Within r²SCAN, monoclinic CsAgCrO3 in C2/c is found to have a highest spin moment of any atom of 1.990 Bohr magnetons.
RhCu in Pm-3m was studied in GGA-PBEsol, where its B0 equals 216 GPa.
tetragonal MgScS2I in I-4m2 was studied in DFT-LDA, where its B0 equals 60 GPa.
Within rigid-ion Morse (force field), Sn3GeO8 in Cmmm (-3% uniaxial strain along [001]) is found to have an elastic strain energy of 12.61 meV/atom and a uniaxial stress (tension positive) of -12.19 GPa.
Ge2ScGaTe5 in P3m1 was studied in DFT-LDA, where its atomic volume equals 26.1 Å3/atom.
monoclinic Ta2Ru2RhCo3 in C2/m was studied in MACE-MPA-0 (machine-learned potential) (remark: without LO-TO splitting), where its highest phonon wavenumber at q = 0 (without LO–TO splitting) equals 245 cm-1.
Within MACE-MPA-0 (machine-learned potential), orthorhombic La3RuAl2O9 in Cmmm (remark: without LO-TO splitting) is found to have a highest phonon wavenumber at q = 0 (without LO–TO splitting) of 743 cm-1.
r-boron nitride in R3m was studied in rev-vdW-DF2, where its elastic constant C33 equals 36.26 GPa and its elastic constant C44 equals 6.38 GPa.
Within GGA-PBE, SbBN2 in R3m is found to have a N(E) within ~0.2 eV of EF of 0.228 states/eV per atom and a ⟨vF⟩ of 4.975 10⁵ m/s.
Within GGA-PBE, Mn2ZrSnO6 in R3 (remark: doubtful: it includes the strain energy of another functional's geometry) is found to have a formation enthalpy of -1.99 eV per atom.
cubic RuNi2Al in Fm-3m was studied in r²SCAN, where its net spin moment equals 0.54 μ_B/atom.
tetragonal lanthanum zinc titanate (La2ZnTiO6) in P4/mmm was studied in GGA-PBEsol, where its atomic volume equals 12.0 Å3/atom. Experiment gives La2ZnTiO6 (P21/c) a volume of 12.33 Å³/atom (diffraction).